Calculated properties

triclinic C10H12N2Te4 [P-1, triclinic] by DD-r2SCANH → computed smallest valence-to-conduction band gap at the same k-point 3.257 eV
rhombohedral TlIBr6 [R-3m, rhombohedral] by WC → computed smallest valence-to-conduction band gap at the same k-point 0.826 eV
tetragonal SrB2Te4 [I422, tetragonal] by r²SCAN → computed smallest valence-to-conduction band gap at the same k-point 0.646 eV
C2N2S [Pbca], +3% biaxial strain in the (100) plane by HSE06+D3(BJ) → computed smallest valence-to-conduction band gap at the same k-point 5.052 eV
6H-ZnS, uniaxial strain ε = -3% along [11-20] by MN12-SX (remark: doubtful: the result may owe much to the strain of another method's geometry) → computed smallest valence-to-conduction band gap at the same k-point 3.023 eV [measured: unstrained ZnS (6H, P63mc): band gap 3.84 eV]
stannite-type Cu2HgGeS4, -2% equibiaxial strain in (110) by HISS → computed smallest valence-to-conduction band gap at the same k-point 1.615 eV [measured: unstrained Cu2HgGeS4 (high-temperature orthorhombic, Pmn21): band gap 1.6 eV]
Na2PdF3Cl [Amm2] by DD-r2SCANH → computed smallest valence-to-conduction band gap at the same k-point 4.046 eV
rhombohedral Mg3Al2O6 [R3m, rhombohedral] by HSE06 → computed smallest valence-to-conduction band gap at the same k-point 5.486 eV
beta-InSe, +2.4% shear deformation between [1-100] and [11-20] by evGW@r2SCAN → computed smallest valence-to-conduction band gap at the same k-point 1.547 eV [measured: unstrained InSe (P63/mmc): band gap 1.27 eV (300 K, optical absorption)]
wurtzite CdS [P6_3mc, hexagonal] by DD-r2SCANH → computed smallest valence-to-conduction band gap at the same k-point 2.545 eV [measured: band gap 2.42 eV (hexagonal)]
orthorhombic Cs2Au2HfSe4 [C222, orthorhombic] by LMBJ → computed smallest valence-to-conduction band gap at the same k-point 2.023 eV
orthorhombic Cs2Ag2HfSe4 [C222, orthorhombic] by HSE06 → computed smallest valence-to-conduction band gap at the same k-point 3.266 eV